Simulation summary

At the r2SCAN+rVV10 level, Rb3BrCl2 in P4/mmm, tetragonal shows a volume per atom of 30.8 Å³/atom.
According to r2SCAN, Ca3Si4 in C2/c has a volume per atom of 22.4 Å³/atom.
At the r2SCAN level, Sr(OH)Br in C2/m, monoclinic shows a volume per atom of 20.8 Å³/atom.
According to r2SCAN+rVV10, LiPb2Se6 in I4/mcm has a volume per atom of 24.9 Å³/atom.
According to r2SCAN+rVV10, BeNiF6 in Pbca, orthorhombic has a volume per atom of 12.0 Å³/atom.
At the r2SCAN level, PrIrGe2 in Immm shows a volume per atom of 20.1 Å³/atom.
According to r2SCAN, MgZrAs2H in P1 (no spin) has a volume per atom of 17.2 Å³/atom.
According to r2SCAN+rVV10, Li4TeI2 in R-3m has a volume per atom of 28.0 Å³/atom.
According to r2SCANh, Nd4CdS5F4 in P4/nmm has a volume per atom of 18.3 Å³/atom.
At the r2SCAN+rVV10 level, BaYb4Si5 in Cmcm, orthorhombic shows a volume per atom of 23.2 Å³/atom.
Experiment gives Cs2HfI6 (Fm-3m) a volume of 43.46 Å³/atom (diffraction). According to r2SCAN+rVV10, Cs2HfI6 in P-3m1, trigonal has a volume per atom of 43.0 Å³/atom.
When PdBe (Pm-3m) is measured, the volume is 11.13 Å³/atom (diffraction). At the PBE level, CsCl-type PdBe shows a volume per atom of 11.3 Å³/atom.
In the lab, NaTmS2 (R-3m) shows a volume of 21.88 Å³/atom (293 K, diffraction). At the r2SCAN level, NaTmS2 in R-3m, rhombohedral shows a volume per atom of 21.9 Å³/atom.
At the r2SCAN+rVV10 level, BaPbTe2 in R-3m shows a volume per atom of 38.6 Å³/atom.
In experiments on Th2Au (I4/mcm), the volume is 27.79 Å³/atom (diffraction). According to PBE, Th2Au in I4/mcm, tetragonal has a volume per atom of 28.1 Å³/atom.
According to r2SCAN, Ca6RuPt2 in P-62m, hexagonal has a volume per atom of 25.3 Å³/atom.
At the r2SCAN level, BaIrBe2 in R-3m, rhombohedral shows a volume per atom of 19.3 Å³/atom.
According to r2SCAN, Cs2Mg2Mo3O12 in P2_13, cubic has a volume per atom of 16.9 Å³/atom.
According to r2SCAN, NaLiBa2H6 in Fm-3m has a volume per atom of 13.9 Å³/atom.
At the r2SCAN+rVV10 level, Al2SeS2 in I4_1md, tetragonal shows a volume per atom of 24.0 Å³/atom.
At the r2SCAN level, Cu2ZrCl6 in C2, monoclinic shows a volume per atom of 24.0 Å³/atom.
At the r2SCAN level, Ni7Cd2B7 in Cmcm, orthorhombic shows a volume per atom of 9.5 Å³/atom.
At the r2SCAN level, Nd2NiSb2 in P-4m2, tetragonal shows a volume per atom of 26.8 Å³/atom.
At the PBE level, Ta3Nb2Sb4 in Cm shows a volume per atom of 21.4 Å³/atom.
At the LDA level, LaSb2O4Cl in P4/mmm, tetragonal shows a volume per atom of 15.8 Å³/atom.
According to r2SCAN, Li2PdAu in Fm-3m has a volume per atom of 13.6 Å³/atom.
Measurements on HgCl2 (Pnma) find a volume of 27.37 Å³/atom (diffraction). According to r2SCAN+rVV10, HgCl2 in Pnma has a volume per atom of 26.4 Å³/atom.
According to r2SCAN, NpGe2Si in P4/mmm, tetragonal has a volume per atom of 18.3 Å³/atom.
According to r2SCAN, BaSrTi2O6 in Fm-3m, cubic has a volume per atom of 12.3 Å³/atom.
At the r2SCAN level, AlHF2 in P-1 shows a volume per atom of 10.1 Å³/atom.
According to r2SCAN+rVV10, InBr2F in C2/m, monoclinic has a volume per atom of 28.1 Å³/atom.
According to PBE, Cs3Cu4Se4 in P2/m, monoclinic has a volume per atom of 28.6 Å³/atom.